Calculated properties

BaPb₂Te₃ in P3̄m1 was studied in MS-B86bl, where its ΔE_f equals -0.9 eV per atom. Within HSE06 hybrid DFT, Li₂MgZnSb₂ in P4̄m2 is found to have a ΔE_f of -0.6 eV per atom. TiZrTa₂Ge₂ in I4mm was studied in DFT-LDA (remark: doubtful: it includes the strain energy of another functional's geometry), where its ΔE_f equals -0.6 eV per atom. Within AM05, La₂Zr₂O₇ in C2/m is found to have a ΔE_f of -3.4 eV per atom. In experiments on La2Zr2O7 (Fd-3m), the formation enthalpy is -4102 kJ/mol, or -3.865 eV/atom (powder, 298 K, high-temperature oxide melt drop solution calorimetry). WFe₅ in P6̄2m was studied in r2SCAN meta-GGA, where its ΔE_f equals 0.6 eV per atom. Within rMS-RPBEl, Al₂NP in Pmn2₁ is found to have a ΔE_f of -0.7 eV per atom. Within r2SCAN meta-GGA, ZrPd₂Ga in Fm3̄m is found to have a ΔE_f of -0.8 eV per atom. CSi₉ in Imm2 was studied in DFT (PBEsol), where its ΔE_f equals 0.1 eV per atom. Within DFT-LDA, Cr₆ZnSi in P4/mmm (remark: doubtful) is found to have a ΔE_f of 0.1 eV per atom. VGaRu₂ in P4/mmm was studied in DFT (PBEsol), where its ΔE_f equals -0.4 eV per atom. Rb₂SnHg₂Te₄ in C2/m was studied in DFT-LDA, where its ΔE_f equals -0.5 eV per atom. Nb₂AlN in R3̄m was studied in HSE06 hybrid DFT, where its ΔE_f equals -0.7 eV per atom. Hf₃TiP₄ in P3m1 was studied in r2SCAN+rVV10, where its ΔE_f equals -1.4 eV per atom. Within MACE-MPA-0 (machine-learned potential), YGeNO2 in Imma is found to have a ΔE_f of -1.9 eV per atom. Cd₄Pt₂InAl in P6̄m2 was studied in DFT (PBEsol), where its ΔE_f equals -0.4 eV per atom. HfTiO in P3m1 was studied in DFT-LDA, where its ΔE_f equals -2.0 eV per atom. Within rVV10, V₂Pt₂S₆TeSe in Cm is found to have a ΔE_f of -0.6 eV per atom. Within DFT (PBEsol), Y6O in P-31m is found to have a ΔE_f of -0.8 eV per atom. Within PET-MAD-S 1.6 (machine-learned potential), CsLi₂ScBr₆ in R3̄ is found to have a ΔE_f of -2.0 eV per atom. Within PET-OMAD-S (machine-learned potential), YScZn2Ga2 in P-3m1 is found to have a ΔE_f of -0.6 eV per atom. Nb₂Co₂GaBi in I4̄2d was studied in DFT (PBEsol), where its ΔE_f equals -0.2 eV per atom. Ag₂HgGeSe₃Te in Cm was studied in optB88-vdW (remark: doubtful: it includes the strain energy of another functional's geometry), where its ΔE_f equals -0.1 eV per atom. Within r2SCAN meta-GGA, Ge₂Sn₂TeSSe₂ in Cm (remark: doubtful: it includes the strain energy of another functional's geometry) is found to have a ΔE_f of -0.2 eV per atom. InGa2BSb3P in Cm was studied in HSE06 hybrid DFT, where its ΔE_f equals 0.0 eV per atom. ZrHfMo in P3m1 was studied in DFT (PBEsol), where its ΔE_f equals 0.0 eV per atom. ZnV₂N₄ in Fd3̄m was studied in DFT-LDA, where its ΔE_f equals -1.0 eV per atom. Within optB88-vdW, Al₄GaAs₅ in Imm2 (remark: doubtful: it includes the strain energy of another functional's geometry) is found to have a ΔE_f of -0.6 eV per atom. Hf2Rh in P-3m1 was studied in r2SCAN meta-GGA, where its ΔE_f equals -0.4 eV per atom. In the lab, Hf2Rh (Fd-3m) shows a formation enthalpy of -201 kJ/mol (give or take 0.016). Within OFR2, Hf₃NbCN₃ in Pm3̄m is found to have a ΔE_f of -1.6 eV per atom. CdZn₄O₅ in I4̄m2 was studied in r2SCAN meta-GGA, where its ΔE_f equals -1.5 eV per atom. LiRhTe2 in R-3m was studied in DFT (PBEsol), where its ΔE_f equals -0.5 eV per atom. Cr₂MoFe in Fm3̄m was studied in r2SCAN-L (remark: not the ground state), where its ΔE_f equals 0.2 eV per atom.